According to r2SCAN meta-GGA, ZrSn2PtSe8 (space group C2/m) has a volume of 26.2 Å³ per atom.

Experimentally, InSb (F-43m) has a volume of 34.12 Å³/atom (diffraction). At the PET-OMat-S (machine-learned potential) level, indium antimonide-I shows a volume of 36.5 Å³ per atom.

At the HSE06@PBE level, LaYLu2O6 (space group Pm, no. 6) (uniaxial strain ∥ [100]: +2%) shows a calculated band gap of 5.35 eV.

According to GGA-PBE, HgPb (space group R-3m, no. 166) (with the lattice vectors of HgIn) has a mean distance to the nearest neighbour of 3.147 Å and a mean distance from the Pb site to its 12 nearest neighbours of 3.414 Å.

According to GGA-PBE, MgCdPb2O4 (space group Pm) (+3.6% shear strain between [001] and [010]) has a lowest optical phonon at the zone centre (negative if imaginary) of 46.00 cm⁻¹, a mean electronic relative permittivity of 4.764 and a long-wavelength refractive index (mean over directions) of 2.183.

Experiment gives Co (Fm-3m) a saturation moment per atom of 1.7 μB (fcc, bulk phase value). At the DFT-LDA level, Co (space group Fm-3m) shows a magnetic moment of 1.57 μB per atom.

According to PW91, NiCu2Be (space group P4/mmm, no. 123) (with the lattice vectors of NiCu2Zn) has a density of states within about 0.2 eV of the Fermi level of 0.315 states/eV per atom, a mean Fermi velocity of 6.114 10⁵ m/s and a largest spin moment on one atom of 0.000 μB.

According to PBE+D3(BJ), ordered Mg0.5Cd0.5Te (space group P-4m2, no. 115) (uniaxial strain ∥ [001]: +2.4%, transverse dimensions constant) has an energy relative to the unstrained cell of 2.913 meV/atom and a uniaxial stress, positive in tension of 1.080 GPa.

At the CHGNet 0.3.0 (machine-learned potential) level, LaCu4Ni (space group Cmmm, no. 65) ((001)-plane biaxial strain: -3%) shows an energy relative to the unstrained cell of 12.69 meV/atom and a mean in-plane stress, positive in tension of -4.577 GPa.

At the GGA-PBE level, ScAu2FeO4 (space group C2/m, no. 12) (+1% equibiaxial strain in (001), other strain components zero) shows a largest spin moment on one atom of 3.829 μB, an energy relative to the unstrained cell of 1.790 meV/atom and a mean in-plane stress, positive in tension of 2.465 GPa.

At the r2SCAN meta-GGA level, SiTi (space group Fm-3m, no. 225) shows a density of states at the Fermi level of 0.225 states/eV per atom and a mean Fermi velocity of 3.482 10⁵ m/s.

At the GW (G0W0@PBE) level, CdI2-type magnesium iodide (space group P-3m1, no. 164) shows a calculated band gap of 5.16 eV.

According to r2SCAN meta-GGA, ordered Sn0.75Si0.25O2 (space group C2/m, no. 12) ((001)-plane biaxial strain: +1%) has an electron effective mass of 0.25 electron masses.

In the lab, FePt (P4/mmm) shows an ordered moment of 2.8 μB (for Fe, by neutron diffraction, on a bulk sample). According to GGA-PBE, L10 FePt (space group P4/mmm) has a density of states within about 0.2 eV of the Fermi level of 0.617 states/eV per atom, a mean Fermi velocity of 5.213 10⁵ m/s, a spin polarisation near the Fermi level of -36.44 % and a largest spin moment on one atom of 2.827 μB.

According to PET-OMat-S (machine-learned potential), ordered Hf0.5Ti0.5WO4 (space group P2/m, no. 10) (remark: doubtful: it relaxed to a cell whose proportions differ from the given one's by over 8%) has a lowest optical phonon at the zone centre (negative if imaginary) of -313.2 cm⁻¹.

At the CHGNet 0.3.0 (machine-learned potential) level, HfTaTi2O8 (space group Pmmm) (+0.5% biaxial strain in the (001) plane) shows a volume of 11.7 Å³ per atom.